{"formula": "CoKO₂", "sg": "Cmme, #67", "xc": "GGA-PBEsol", "remark": "doubtful", "conduction-band effective mass [mₑ]": 2.90}
{"formula": "Ti₂LuScO₆", "sg": "P3̄m1, #164", "xc": "GGA-PBE", "crystallographic density D_x [g cm⁻³]": 5.673, "mean nearest-neighbour distance [Å]": 2.033, "lattice parameter a [Å]": 3.385, "c-axis lattice parameter [Å]": 12.15, "⟨d_NN⟩ (Ti site, 5-fold coordination) [Å]": 1.984}
{"formula": "SnSi2", "sg": "P-3m1", "case": "on the lattice of GeSi2", "xc": "GGA-PBE", "mean nearest-neighbour distance [Å]": 2.323, "⟨d_NN⟩ (Sn site, 4-fold coordination) [Å]": 2.506}
{"formula": "Bi₂NdLa", "sg": "R3̄m, #166", "xc": "PET-OMat-S (machine-learned potential)", "elastic stiffness coefficient c44 [GPa]": 38.05, "Poisson's ratio (Voigt–Reuss–Hill average)": 0.292, "v_L (polycrystal) [km/s]": 3.110, "S-wave velocity of the polycrystalline material [km/s]": 1.685, "θ_D from the mean sound velocity [K]": 169.9}
{"formula": "MgB₂HfO₆", "sg": "R3̄, #148", "xc": "MACE-MPA-0 (machine-learned potential)", "G_H [GPa]": 77.57, "VRH Young's modulus [GPa]": 194.8, "elastic stiffness coefficient c11 [GPa]": 307.7, "elastic stiffness coefficient c12 [GPa]": 95.97, "elastic stiffness coefficient c13 [GPa]": 64.27, "elastic stiffness coefficient c33 [GPa]": 180.1}
{"formula": "In₂GeHfO₇", "sg": "Cm, #8", "case": "(001)-plane biaxial strain: -1.5%", "xc": "HSE06@PBE", "calculated bandgap [eV]": 4.21}
{"formula": "Pb₂Cs₂Br₃I₃", "sg": "Cmmm, #65", "case": "(010)-plane biaxial strain: +1.5%", "xc": "GGA-PBEsol", "directionally averaged hole effective mass (harmonic mean) [mₑ]": 0.161, "energy difference ΔE with respect to the unstrained lattice [meV atom⁻¹]": 2.938, "mean in-plane stress σ_∥ (positive = tensile) [GPa]": 0.672}
{"formula": "rock-salt BaTe", "case": "uniaxially strained by +1.2% along [001]", "xc": "GGA-PBEsol", "remark": "without LO-TO splitting", "highest Γ-point phonon frequency [cm⁻¹]": 98}
{"formula": "Al₄PAs₂Sb", "sg": "Pm, #6", "xc": "r²SCAN", "calculated E_g^dir [eV]": 1.121}
{"formula": "AlInO₃", "sg": "Cm, #8", "xc": "GGA-PBEsol", "lattice parameter a [Å]": 12.06, "b [Å]": 3.141, "c-axis lattice parameter [Å]": 5.920, "crystallographic density D_x [g cm⁻³]": 5.655, "mean nearest-neighbour distance [Å]": 1.901, "cell angle beta (conventional cell) [°]": 96.30}
{"formula": "CoTaSe2Te2", "sg": "P-6m2", "xc": "r2SCAN+rVV10", "DOS near E_F (about ±0.2 eV) [states/eV per atom]": 0.653}
{"formula": "SnCuIn", "sg": "I4/mmm, #139", "xc": "GGA-PBE", "crystallographic density D_x [g cm⁻³]": 7.479, "mean nearest-neighbour distance [Å]": 2.845, "lattice parameter a [Å]": 4.543, "c-axis lattice parameter [Å]": 12.78, "⟨d_NN⟩ (In site, 9-fold coordination) [Å]": 3.022}
{"formula": "Zn₅CdS₄Se₂", "sg": "P3m1, #156", "case": "uniaxially strained by +1.6% along [11̄00]", "xc": "Stillinger-Weber (force field)", "cell volume per atom [Å^3/atom]": 21.7}
{"formula": "NaCl-type GaP", "xc": "GGA-PBEsol", "DOS near E_F (about ±0.2 eV) [states/eV per atom]": 0.531, "mean Fermi velocity ⟨v_F⟩ [10⁵ m/s]": 8.517, "G_H [GPa]": 32.72, "VRH Young's modulus [GPa]": 87.84, "relative energy E_rel (reference: Pa3̄ structure) [meV atom⁻¹]": 192.7, "expt.": "GaP (F-43m): shear modulus 56.5 GPa, Young's modulus 140 GPa"}
{"formula": "VNb3N4", "sg": "R-3m", "case": "at 8 GPa", "xc": "r²SCAN", "cell volume per atom [Å^3/atom]": 10.0}
{"formula": "CrCuO₂", "sg": "C2/m, #12", "xc": "GGA-PBEsol", "lattice parameter a [Å]": 4.922, "b [Å]": 2.956, "c-axis lattice parameter [Å]": 5.960, "crystallographic density D_x [g cm⁻³]": 5.851, "mean nearest-neighbour distance [Å]": 1.871, "cell angle beta (conventional cell) [°]": 105.0}
{"formula": "Ni₂Pd₃Co", "sg": "Amm2, #38", "case": "+3% biaxial strain parallel to (001), zero out-of-plane strain", "xc": "GGA-PBEsol", "remark": "doubtful", "energy difference ΔE with respect to the unstrained lattice [meV atom⁻¹]": 29.82}
{"formula": "WC-type NbN", "sg": "P6̄m2, #187", "xc": "SCAN", "cell volume per atom [Å^3/atom]": 10.8, "expt.": "volume 10.44 Å³/atom (diffraction)"}
{"formula": "WCd₂ZnN₄", "sg": "Pc, #7", "case": "(001)-plane biaxial strain: +0.75%", "xc": "GGA-PBEsol", "cell volume per atom [Å^3/atom]": 14.1}
{"formula": "Ti₂TaHfSi₄", "sg": "Pmmm, #47", "case": "under an applied pressure of 3 GPa", "xc": "GGA-PBEsol", "DOS near E_F (about ±0.2 eV) [states/eV per atom]": 0.548}
{"formula": "SiO2", "sg": "P6322", "case": "+1.5% biaxial strain in the (11-20) plane", "xc": "r²SCAN", "energy difference ΔE with respect to the unstrained lattice [meV atom⁻¹]": 4.349, "mean in-plane stress σ_∥ (positive = tensile) [GPa]": 2.888}
{"formula": "MoPtSe₄", "sg": "P2/m, #10", "xc": "r²SCAN", "remark": "doubtful: it includes the strain energy of another functional's geometry", "formation energy [eV per atom]": -0.33}
{"formula": "TaCsS₃", "sg": "P6₃mc, #186", "case": "(0001)-plane biaxial strain: +2%", "xc": "r²SCAN", "energy difference ΔE with respect to the unstrained lattice [meV atom⁻¹]": 2.334, "mean in-plane stress σ_∥ (positive = tensile) [GPa]": 0.706}
{"formula": "NbBiBa₂O₆", "sg": "P4/mmm, #123", "xc": "RPBE", "calculated bandgap [eV]": 0.00, "expt.": "NbBiBa2O6 (double perovskite, R-3): band gap 2.8 eV (film, 300 K, UV-vis-NIR absorption)"}
{"formula": "fluorite-type CoSi₂", "xc": "SevenNet-l3i5 (machine-learned potential)", "formation energy [eV per atom]": -0.49, "expt.": "formation enthalpy -103 kJ/mol"}
{"formula": "CoFeRhSi", "sg": "F4̄3m, #216", "xc": "MACE-MPA-0 (machine-learned potential)", "remark": "without LO-TO splitting", "highest Γ-point phonon frequency [cm⁻¹]": 276}
{"formula": "LiFe6Ga4", "sg": "R-3m", "xc": "MACE-MPA-0 (machine-learned potential)", "formation energy [eV per atom]": -0.15}
{"formula": "SnAu₂", "sg": "P6₃/mmc, #194", "xc": "PET-OMAD-S (machine-learned potential)", "cell volume per atom [Å^3/atom]": 19.6}
{"formula": "Al₇YN₈", "sg": "P3m1, #156", "xc": "GGA-PBEsol", "calculated bandgap [eV]": 2.60}
{"formula": "CrW₃O₁₂", "sg": "P4/mmm, #123", "xc": "GGA-PBE", "calculated bandgap [eV]": 0.00}
{"formula": "B2 IrLu", "sg": "Pm3̄m, #221", "case": "(001)-plane biaxial strain: +1%", "xc": "r²SCAN", "energy difference ΔE with respect to the unstrained lattice [meV atom⁻¹]": 3.071, "mean in-plane stress σ_∥ (positive = tensile) [GPa]": 2.893}
{"formula": "BeBrCl", "sg": "Ima2, #46", "xc": "GW (G0W0@PBEsol)", "calculated E_g^dir [eV]": 8.295}